Ga2AsSb (P3m1), S substituting for As, 11.1% S | DFT (PBEsol) | DOS within ~0.4 eV of E<sub>F</sub> 0.160 states/eV per atom
Ni<sub>2</sub>B (No. 140), neutral vacant nickel site (Va<sub>Ni</sub>), periodic cell with 24 atoms | r2SCAN meta-GGA | DOS within ~0.4 eV of E<sub>F</sub> 0.610 states/eV per atom
Hf<sub>2</sub>NbMoN<sub>4</sub> (No. 187) | DFT (PBE) | DOS within ~0.4 eV of E<sub>F</sub> 0.426 states/eV per atom
Ti<sub>2</sub>HfCN<sub>2</sub> (No. 156), neutral boron interstitial defect (B<sub>i</sub>), periodic cell with 24 atoms | DFT (PBE) | DOS within ~0.4 eV of E<sub>F</sub> 0.349 states/eV per atom
SrPd<sub>2</sub>As<sub>2</sub> (No. 139) | DFT (PBEsol) | DOS within ~0.4 eV of E<sub>F</sub> 0.427 states/eV per atom
SrRuO<sub>3</sub> (No. 63), neutral hydrogen interstitial defect (H<sub>i</sub>), periodic cell with 30 atoms | DFT (PBE) | DOS within ~0.4 eV of E<sub>F</sub> 0.633 states/eV per atom
beta1-NiZn | MS2 | DOS within ~0.4 eV of E<sub>F</sub> 0.358 states/eV per atom
VTaNbC<sub>3</sub> (No. 156), neutral vacant vanadium site (Va<sub>V</sub>), periodic cell with 24 atoms | r2SCAN meta-GGA | DOS within ~0.4 eV of E<sub>F</sub> 0.314 states/eV per atom
TaTi3Si4 (Pmmm) | RPBE | DOS within ~0.4 eV of E<sub>F</sub> 0.578 states/eV per atom
Fe<sub>4</sub>Co<sub>3</sub>Pd (No. 229) | r2SCAN meta-GGA | DOS within ~0.4 eV of E<sub>F</sub> 0.643 states/eV per atom | spin polarization P close to the Fermi level -57.83 % | largest on-site spin moment 3.106 μB
Co (Fm-3m) | TPSS | DOS within ~0.4 eV of E<sub>F</sub> 1.064 states/eV per atom | spin polarization P close to the Fermi level -71.49 % | largest on-site spin moment 1.686 μB [lab value: Co (cubic close-packed (fcc), nanocrystalline, Fm-3m): ordered moment 1.8 μB (film, 21.6 nm, for Co, 300 K, SQUID magnetometry)]
Hf<sub>3</sub>W<sub>3</sub>Sb<sub>2</sub> (No. 155) | AM05 | DOS within ~0.4 eV of E<sub>F</sub> 0.567 states/eV per atom
fluorite-type NiSi<sub>2</sub>, neutral vacant nickel site (Va<sub>Ni</sub>), periodic cell with 24 atoms | DFT (PBE) | DOS within ~0.4 eV of E<sub>F</sub> 0.301 states/eV per atom
Y<sub>2</sub>CH<sub>2</sub> (No. 164), nitrogen substitutional on carbon (N<sub>C</sub>), 1/6 substitution | r2SCAN meta-GGA | DOS within ~0.4 eV of E<sub>F</sub> 0.140 states/eV per atom
Ga<sub>3</sub>AlN<sub>3</sub>As (No. 156), carbon substitutional on nitrogen (C<sub>N</sub>) (site 1 of 6), dopant: C, 5.56% | DFT (PBEsol) | DOS within ~0.4 eV of E<sub>F</sub> 0.096 states/eV per atom
HfTi<sub>4</sub>N<sub>5</sub> (No. 166), zirconium substitutional on hafnium (Zr<sub>Hf</sub>), 1/4 substitution | r2SCAN meta-GGA | DOS within ~0.4 eV of E<sub>F</sub> 0.388 states/eV per atom